First-principles data

TiVC2 (R-3m), (11-20) surface, 4.5 Å film by DFT-PBE → vacuum work function 4.19 eV
Al4PtZn, (100)-oriented slab, thickness ~9 Å, Ga replacing the outermost Al atoms by DFT-PBE → vacuum work function 3.91 eV
niobium diselenide (NbSe2) (P63/mmc, hexagonal), ultrathin sheet, 3L by PBE+D3(BJ) → vacuum work function 5.59 eV; vs observed: NbSe2 (P63/mmc): work function 5.9 eV
MgZr (R-3m, rhombohedral), (11-20) face, 7.6 Å thick by DFT-r2SCAN → vacuum work function 3.45 eV